First-principles data

* BaSn3 (#221): DFT (r2SCAN) cell volume per atom 31 Å^3/atom; vs observed: BaSn3 (P63/mmc): volume = 30.93 Å³/atom (120 K, diffraction)
* NaSn2P2 (#166), (0001)-oriented surface: DFT (r2SCAN) surface energy γ 0.5 J m⁻²
* Lu3Ir2Si3 (#63): r²SCAN+rVV10 majority-minus-minority spin polarisation of the current 0.0 %, square root of the Fermi-surface average of v_F² 2.94 10⁵ m/s, minimum directional plasma frequency 1.64 eV, ρ_0λ 30.2 10⁻¹⁶ Ω m², ρ × λ (best axis) 20.3 10⁻¹⁶ Ω m², worst-axis ρλ product 49.1 10⁻¹⁶ Ω m²
* In2O (indium suboxide) (#164): hybrid DFT (HSE06) calculated bandgap energy 0.0 eV
* CsZnSb (#194): r²SCAN+rVV10 static dielectric constant ε_0 13
* B2 ScRu (Pm-3m): linear response in PBEsol electron-phonon coupling constant λ 0.41
* Si4OCl4 (#6): an independent-particle absorption spectrum (r²SCAN+D4, shifted to HSE06's gap) (remark: by direct transitions alone, 0.28 eV above the indirect gap) optical absorption edge taken at α = 1 μm⁻¹ 2.25 eV
* Ca2AlGe2 (#127): PBEsol with the coupling to phonons electronic specific heat coefficient γ 10.04 mJ/(mol K²)
* RbTlCl2 (#123): r²SCAN+rVV10 mass density 5.29 g/cc, energy above the convex hull of competing phases 4 meV per atom, E_coh 3.20 eV/atom
* Be2P2S6 (#12): r²SCAN+rVV10 cell volume per atom 18 Å^3/atom
* In2TiO5 (Imm2): DFT-PBE formation energy -2.1 eV/atom
* orthorhombic silicon diselenide (#72): r²SCAN+rVV10 effective hole mass m_h* along the direction of largest mass 3.41 mₑ, splitting between the top two valence bands at the VBM 0.84 eV, minimum interband spacing to the next-higher band over near-edge electron states 1.47 eV, minimum energy spacing between the highest and second-highest valence bands near the band edge 0.69 eV
* CaY3Pd4 (#229): DFT (r2SCAN) formation energy -0.8 eV/atom
* CsMo4S8 (#2): r²SCAN+rVV10 majority-minus-minority spin polarisation of the current 0.0 %, square root of the Fermi-surface average of v_F² 3.51 10⁵ m/s, minimum directional plasma frequency 0.17 eV, ρ_0λ 90.0 10⁻¹⁶ Ω m², ρ × λ (best axis) 31.5 10⁻¹⁶ Ω m², ω_p,max 2.37 eV
* CaCdTl4 (#65): DFT-PBEsol formation energy -0.2 eV/atom
* Ba3PCl3 (Pm-3m): hybrid DFT (HSE06) calculated min. direct gap 1.65 eV
* Sr2Ca4In3N3 (#63): r²SCAN+rVV10, from the optical spectrum intraband plasma frequency 2.55 eV
* Ta2WCN2 (#156): DFT (r2SCAN) cell volume per atom 11 Å^3/atom
* γ-tin nitride: strained cells' stresses (r²SCAN) longitudinal elastic modulus (AMSET input) 331 GPa
* Hf2Nb5Pt (#123): DFT (r2SCAN) cell volume per atom 18 Å^3/atom
* Li5Cu2Ge2 (#164): DFT-PBE cell volume per atom 14 Å^3/atom
* YPaIr2Ge4 (#71): DFT (r2SCAN) formation energy -0.8 eV/atom
* NaPt2Se3 (#166): r²SCAN+rVV10 net spin moment 0.0 μB per atom
* ThAuSi (#187): DFT-PBEsol electrical resistivity of a square nanowire 8 nm wide at 300 K 91.2 μΩ cm
* Y2TcRuI (#186): r²SCAN+rVV10 net spin moment 0.0 μB per atom
* SnGeO3 (#148): DFT (r2SCAN) effective hole mass m_h* along the direction of smallest mass 0.40 mₑ, effective hole mass m_h* along the direction of largest mass 0.80 mₑ, splitting between the top two valence bands at the VBM 2.17 eV, minimum interband spacing to the next-higher band over near-edge electron states 0.85 eV, minimum energy spacing between the highest and second-highest valence bands near the band edge 1.99 eV
* RbKPtTe2 (#44), temperature: 300, bands: hse06, carriers: holes, doping: 19: strained cells' levels (r²SCAN, without spin-orbit coupling) hole deformation potential 1.0 eV
* Ca3BC2H (#123): hybrid DFT (HSE06) calculated bandgap energy 0.0 eV
* LiNiZnSi (F-43m): DFT (r2SCAN) formation energy -0.3 eV/atom
* Cs2K7O3I3 (#123): DFT (r2SCAN) (remark: without LO-TO splitting) highest phonon wavenumber at q = 0 (without LO–TO splitting) 309 cm^-1
* CsNa2Li2Cl5 (Amm2): DFT (r2SCAN) ε_∞ 2.38, wavenumber of the lowest optical phonon at the Γ point 40 cm^-1, highest optical phonon frequency for q → 0 including the nonanalytic term 429 cm^-1, mean infrared-active phonon frequency 115 cm^-1
* CaTiO3 (calcium titanate) (#161), temperature: 600: Boltzmann equation in PET-MAD, on a structure that the potential relaxed and DFT didn't relative coherence contribution to the lattice thermal conductivity at 600 K (BTE, machine-learned potential) 35 %, fraction of the scattering of heat-carrying phonons arising from four-phonon (4ph) processes at 600 K in a Boltzmann transport calculation with a machine learning interatomic potential (MLIP) 13 %, phonon MFP at 50% of cumulative κ_L at 600 K from the Boltzmann transport equation with an MLIP 2.5 nm